## rhombohedral LuTlS2 (space group R-3m), In incorporated on the Tl sublattice, 1 out of 7
WC results
remark: doubtful: it includes the strain energy of another functional's geometry
ΔE_sub: 0.3 eV

## (100) tetragonal Cs2CaI4 surface (space group I4/mmm), 15.1 Å thick
GGA-PBEsol results
surface formation energy: 0.1 J m⁻²

## tetragonal MgPt8 (space group I4/mmm)
GGA-PBEsol results
ΔE_f: -0.3 eV/atom

## monoclinic SnSi2Ge3 (space group P21), Nb incorporated on the Sn sublattice, 1 out of 4
HSE06 hybrid DFT results
computed widest DOS gap near the Fermi level E_F: 0.627 eV
computed E_gap (HOMO-LUMO): 0.627 eV
total spin moment per cell: 1 μ_B
highest spin magnetic moment among all atomic sites: 0.757 μ_B

## hexagonal ScHfPt4Al2 (space group P-6m2), Ti incorporated on the Hf sublattice, 1 out of 4
MACE-MPA-0 (machine-learned potential) results
ΔE_sub: 0.5 eV

## B-Ta2O5
HSE06 hybrid DFT results
unit-cell parameter a: 12.81 Å
b lattice parameter: 4.874 Å
lattice constant c: 5.539 Å
lattice angle β of the conventional cell: 103.5 °
expt.: a = 12.785, b = 4.854, c = 5.528 Å (X-ray powder diffraction, on the paper's own axes)

## Nb2CSSe, neutral Se vacancy in a sheet, 35-atom cell
DFT-LDA results
DOS near E_F (about ±0.4 eV): 0.315 states/eV per atom

## (10-10) trigonal Sr2Ni3 surface (space group P-3m1), 7.0 Å thick
WC results
electron work function: 2.0 eV